Computed values

Formula; Symmetry; Method; Cell volume per atom [Å³ per atom]; measured
Ba5 Nb4 O15; P3̄m1; r2SCAN+D3; 14.2; volume = 14.28 Å³/atom (298 K, diffraction)